{"compound": "YBiV2O8", "space_group": "#119", "method": "DFT-PBEsol", "cell volume per atom [Å³/atom]": 13.7}
{"compound": "Sn4SSeTe2", "space_group": "#6", "method": "rVV10", "cell volume per atom [Å³/atom]": 31.1}
{"compound": "Ga3NP2", "space_group": "#186", "method": "DFT-r2SCAN", "cell volume per atom [Å³/atom]": 17.2}
{"compound": "HfZrS2Se2", "space_group": "#8", "system": "+1% uniaxial strain along [010]", "method": "PET-MAD-S 1.6+D3(BJ) (machine-learned potential)", "cell volume per atom [Å³/atom]": 24.0}
{"compound": "TiNbTa4", "space_group": "#216", "method": "MACE-MPA-0 (machine-learned potential)", "cell volume per atom [Å³/atom]": 19.2}
{"compound": "BaRh2AsP", "space_group": "#107", "method": "DFT-HSE06", "cell volume per atom [Å³/atom]": 20.2}
{"compound": "beta-cobalt(II) pyroarsenate", "system": "at 15 GPa", "method": "HISS", "remark": "doubtful: the cells may be in different spin or electronic states, so their differences needn't come from the stated change", "cell volume per atom [Å³/atom]": 10.6, "experiment": "Co2As2O7 (P-1) at ambient pressure: volume 11.81 Å³/atom (295 K, diffraction)"}
{"compound": "BeCd2STe2", "space_group": "Cm", "method": "PET-OMAD-S (machine-learned potential)", "cell volume per atom [Å³/atom]": 26.4}
{"compound": "CuAgGeS2Te", "space_group": "#8", "method": "PET-MAD-S 1.6 (machine-learned potential)", "cell volume per atom [Å³/atom]": 23.0}
{"compound": "NbCu2Zn3", "space_group": "#123", "method": "PET-OMat-S (machine-learned potential)", "cell volume per atom [Å³/atom]": 14.1}
{"compound": "L12 NbIr3", "system": "+1% uniaxial strain along [110]", "method": "DFT-r2SCAN", "cell volume per atom [Å³/atom]": 14.9, "experiment": "unstrained NbIr3 (Pm-3m): volume 14.72 Å³/atom (diffraction)"}
{"compound": "LiBaAlSb2", "space_group": "#119", "method": "DFT-PBEsol", "cell volume per atom [Å³/atom]": 27.1}
{"compound": "YMgGa", "space_group": "#186", "system": "at 4 GPa", "method": "r2SCAN+SOC", "cell volume per atom [Å³/atom]": 21.3, "experiment": "YMgGa (P-62m) at ambient pressure: volume 22.47 Å³/atom (293 K, diffraction)"}
{"compound": "BaCu2Sn", "space_group": "#166", "method": "DFT-r2SCAN", "cell volume per atom [Å³/atom]": 24.8}
{"compound": "SrPtSn", "space_group": "P4/nmm", "method": "r2SCAN+SOC", "cell volume per atom [Å³/atom]": 27.0, "experiment": "SrPtSn (Pnma): volume 23.97 Å³/atom (diffraction)"}
{"compound": "Rb2NaRhF6", "space_group": "#225", "method": "DFT-PBEsol", "cell volume per atom [Å³/atom]": 15.2, "experiment": "volume 15.31 Å³/atom (diffraction)"}